Task: estimate the DFT-HSE06 result for Ca<sub>3</sub>PN<sub>3</sub> in P4/mmm (remark: without LO-TO splitting).
Answer: highest zone-center phonon frequency 1138 cm⁻¹

Task: estimate the AM05 result for Mg3Zr2TiN6 in C2/m (remark: doubtful: it includes the strain energy of another functional's geometry).
Answer: formation energy -1.6 eV per atom

Task: estimate the SOGGA11 result for NbAs in I4<sub>1</sub>md.
Answer: volume 18 Å³ per atom
Experiment gives it a volume of 17.39 Å³/atom (diffraction).

Task: estimate the DFT-PBEsol result for Sr<sub>2</sub>AlNbO<sub>6</sub> in P4/mmm.
Answer: shear modulus (Hill average) 114.4 GPa, Young's modulus (Hill average) 282.3 GPa, Poisson's ratio (Hill average) 0.234, longitudinal speed of sound in a polycrystal 7.787 km/s, transverse speed of sound in a polycrystal 4.588 km/s and elastic Debye temperature 662.0 K

Task: estimate the DFT-r2SCAN result for Rb<sub>2</sub>K<sub>2</sub>BeAsP in R3m (-3% uniaxial strain parallel to [11-20]).
Answer: energy relative to the unstrained cell 2.492 meV/atom and uniaxial stress, positive in tension -0.753 GPa

Task: estimate the PET-MAD-S 1.6 (machine-learned potential) result for WTaMo<sub>4</sub> in Cmmm.
Answer: bulk modulus 195 GPa

Task: estimate the TASK result for CsCdAs in C2/m (on the lattice of CsZnAs).
Answer: calculated band gap 1.3 eV

Q: What does DFT-HSE06 give for VRu<sub>2</sub>Zn in P4/mmm (pressure: 8 GPa)?
A: The density of states within about 0.2 eV of the Fermi level is 0.444 states/eV per atom and the mean Fermi velocity is 4.862 10⁵ m/s.

Q: What does DFT-PBEsol give for Cd<sub>4</sub>HgZnTe<sub>6</sub> in P3m1?
A: The formation energy is -0.3 eV per atom.

Task: estimate the DFT-PBEsol result for Ba<sub>3</sub>MoO<sub>6</sub> in C2/m (-1% biaxial strain parallel to (010)).
Answer: calculated smallest direct gap 2.464 eV

Q: What does DFT-r2SCAN give for PbVO2H in P4/mmm (on the lattice of BaVO2H)?
A: The calculated band gap is 0.0 eV.

Q: What does DFT (LDA) give for ZrSn2S2Se4 in P-3m1?
A: The formation energy is -0.7 eV per atom.

Q: What does B1WC give for TiRuAl<sub>2</sub> in F-43m (pressure: 12 GPa)?
A: The calculated smallest direct gap is 1.306 eV.

Q: What does vdW-DF3-opt1 give for ordered In<sub>0.5</sub>Ga<sub>0.5</sub>S<sub>0.5</sub>Se<sub>0.5</sub> in R3m?
A: The hole mass (harmonic mean over directions) is 0.259 m_e.

Task: estimate the HSEsol result for GaCu<sub>3</sub> in Pm-3m.
Answer: calculated band gap 0.0 eV

Q: What does PET-OMat-S (machine-learned potential) give for InAl<sub>2</sub>NSb<sub>2</sub> in Cm?
A: The bulk modulus is 36 GPa.

Q: What does MS-B86bl give for spinel MgV<sub>2</sub>O<sub>4</sub> in Fd-3m (remark: not the ground state)?
A: The net magnetic moment is 0.6 μB per atom.

Q: What does r2SCAN+rVV10 give for α-Ga<sub>4</sub>GeO<sub>8</sub>?
A: The calculated smallest direct gap is 3.114 eV.

Task: estimate the DFT-PBEsol result for AgAu<sub>5</sub>Zn<sub>2</sub> in I4/mmm.
Answer: volume 16 Å³ per atom

Q: What does DFT (LDA) give for LiAl<sub>2</sub>TaO<sub>6</sub> in Pnnm (remark: doubtful: it includes the strain energy of another functional's geometry)?
A: The formation energy is -3.1 eV per atom.

Task: estimate the DFT-PBEsol result for NaSr<sub>4</sub>B<sub>3</sub>N<sub>6</sub> in Im-3m.
Answer: lowest optical phonon at the zone centre (negative if imaginary) 76.68 cm⁻¹, mean lattice thermal conductivity at 300 K 3.447 W/(m K) and mean lattice thermal conductivity at 300 K with a single isotope of each element 3.451 W/(m K)

Task: estimate the WC result for Ti<sub>2</sub>NbMoN<sub>2</sub> in P4mm.
Answer: calculated band gap 0.0 eV

Task: estimate the DFT-r2SCAN result for ordered HgS<sub>0.25</sub>Te<sub>0.75</sub> in P3m1 (remark: without LO-TO splitting).
Answer: highest zone-center phonon frequency 238 cm⁻¹

Q: What does DFT-HSE06 give for ScGa<sub>2</sub>AlSb<sub>4</sub> in C2/m?
A: The calculated band gap is 0.0 eV.

Q: What does DFT-PBEsol give for SnGe7C4 in P3m1?
A: The volume is 16 Å³ per atom.

Task: estimate the SevenNet-l3i5+D3(BJ) (machine-learned potential) result for As2SSe2 in R-3m (-2.25% biaxial strain in the (0001) plane, other dimensions held).
Answer: energy relative to the unstrained cell 9.986 meV/atom and mean in-plane stress, positive in tension -3.680 GPa

Q: What does AM05 give for geikielite (MgTiO<sub>3</sub>) in R-3?
A: The volume is 10 Å³ per atom.
In experiments on it, the volume is 10.25 Å³/atom (diffraction).

Task: estimate the rVV10 result for NbS<sub>2</sub> in R-3m.
Answer: volume 20 Å³ per atom

Task: estimate the MS-PBEl result for Cs<sub>2</sub>AgAuTiS<sub>4</sub> in C222 (pressure: 2 GPa).
Answer: calculated band gap 1.5 eV

Q: What does DFT-PBEsol give for ordered AlP<sub>0.125</sub>As<sub>0.625</sub>Sb<sub>0.25</sub> in R3m (remark: without LO-TO splitting)?
A: The highest zone-center phonon frequency is 429 cm⁻¹.

Task: estimate the AM05 result for BeAg2GeSe4 in I-4.
Answer: formation energy -0.3 eV per atom

Q: What does DFT-HSE06 give for Ca<sub>2</sub>CuO<sub>3</sub> in Immm (+1.5% uniaxial strain parallel to [001])?
A: The lowest optical phonon at the zone centre (negative if imaginary) is 159.2 cm⁻¹.